First-principles data

At the r²SCAN level, TiRhCo4 intermetallic [F-43m, No. 216] (remark: doubtful) shows a volume of 12 Å³/atom.
At the HSEsol+SOC level, WCr2 [Fmmm] shows a volume of 13 Å³/atom.
At the r²SCAN level, In4BAs5 [R3m, No. 160] shows a volume of 26 Å³/atom.
According to PBEsol, RbKNaTiOF5 [Imm2, No. 44] has a volume of 15 Å³/atom.
According to r²SCAN, TaTiN2 [Pmn21] has a volume of 13 Å³/atom.
At the sX-LDA level, Mg2STe [P3m1] (-2% uniaxial strain along [0001]) shows a volume of 26 Å³/atom.
According to r²SCAN, Hf2ZnN (hafnium zinc nitride) [P63/mmc, No. 194] has a volume of 16 Å³/atom.
According to r²SCAN, Co2SbAsO2 [P21] has a volume of 13 Å³/atom.
In the lab, FeS2 (Pnnm) at ambient pressure shows a volume of 13.61 Å³/atom (diffraction). At the mBEEF level, marcasite FeS2 (pressure: 4 GPa) shows a volume of 13 Å³/atom.
In the lab, unstrained BiSBr (Pnma) shows a volume of 26.00 Å³/atom (diffraction). At the r²SCAN+D4+SOC level, BiSBr [P21/m, No. 11] ((100) biaxial strain, ε = +1.6%) shows a volume of 31 Å³/atom.
According to HSE06, YZnIn5 intermetallic [P4/mmm, No. 123] has a volume of 25 Å³/atom.
According to r²SCAN0, Ba2MgS2Cl2 [I4/mmm, No. 139] has a volume of 28 Å³/atom.